Task: estimate the r²SCAN result for TiZrSr2O6 (space group I4/m, #87) (remark: doubtful: it includes the strain energy of another functional's geometry).
Answer: energy of formation -3.5 eV per atom

Q: What does PET-MAD-S 1.6 (machine-learned potential) give for TiZrH2 (space group Pm, #6)?
A: The energy of formation is -0.4 eV per atom.

Q: What does MACE-MPA-0 (machine-learned potential) give for AlZnPdSc (space group F-43m, #216)?
A: The volume is 16 Å³ per atom.

In experiments on CdSe (P63mc), the volume is 28.05 Å³/atom (diffraction).
Task: estimate the r²SCAN result for CdSe (space group P63/mmc, #194).
Answer: volume 23 Å³ per atom